DFT results

- Sn2C3Si3 in Cm, +1.5% uniaxial strain along [001]: LDA V/N 15 Å3/atom
- GaP in R-3m, +1.5% biaxial strain in the (0001) plane: PBEsol V/N 21 Å3/atom; vs lab value: unstrained GaP (F-43m): volume = 20.24 Å³/atom (diffraction)
- ZrPtS4 in P2/m, -3% biaxial strain in the (100) plane: PBE+D3(BJ) V/N 19 Å3/atom
- ordered BiTa0.5Nb0.5O4 in Pm, +1.5% uniaxial strain along [100]: PET-OMAD-S (machine-learned potential) V/N 14 Å3/atom
- Ti2AuCuSi4 in P-4m2: r2SCAN V/N 14 Å3/atom
- anatase-type zirconium(IV) oxide: RPBE V/N 15 Å3/atom; vs lab value: ZrO2 (P21/c): volume = 11.72 Å³/atom (diffraction)
- K2BiSbTe4 in C2/m: PET-MAD-S 1.6 (machine-learned potential) V/N 37 Å3/atom
- LiAgP2S6 in C2: PBEsol V/N 20 Å3/atom
- LaTiSi2 in Pmn21, -0.5% biaxial strain in the (001) plane: PBE V/N 20 Å3/atom
- ordered Si0.5Ge0.5 in R-3m: PBEsol V/N 21 Å3/atom
- ordered W0.5Mo0.5S1.5Se0.5 in Cm: GFN1-xTB (tight binding) (remark: doubtful: it relaxed to a cell whose proportions differ from the given one's by over 8%) V/N 18 Å3/atom
- Na4AsBr in I4/mmm, -3% biaxial strain in the (001) plane: PET-OMAD-S (machine-learned potential) V/N 27 Å3/atom
- HfWCN in R3m, at 15 GPa: MACE-MPA-0 (machine-learned potential) V/N 11 Å3/atom
- HfSTe in R3m: PET-OMAD-S (machine-learned potential) V/N 26 Å3/atom
- HfZrS2Se2 in C2, C2 order with 67% unlike pairs: PBE V/N 33 Å3/atom
- Nb4WSi5 in R-3m: PBEsol V/N 16 Å3/atom
- IrCu in R-3m: PBEsol V/N 13 Å3/atom
- GeSi2N4 in P21/m, at 5 GPa: PBEsol V/N 11 Å3/atom
- PdSn4 in Ccce: MACE-MPA-0 (machine-learned potential) V/N 25 Å3/atom; vs lab value: volume = 23.55 Å³/atom (diffraction)
- simple cubic Ge in Pm-3m: r2SCAN V/N 19 Å3/atom; vs lab value: Ge (Fd-3m): volume = 22.64 Å³/atom (298 K, diffraction)
- TiSnTe4 in P3m1: rVV10 V/N 31 Å3/atom
- Nb2CuAl in Pmmm, -1% biaxial strain in the (001) plane: PBEsol V/N 15 Å3/atom
- carborundum in P63/mmc: PBE+D3(BJ) V/N 16 Å3/atom; vs lab value: SiC (R3m): volume = 10.33 Å³/atom (diffraction)
- NbWMo6 in Pmmm, +2.4% uniaxial strain along [100]: PBE V/N 16 Å3/atom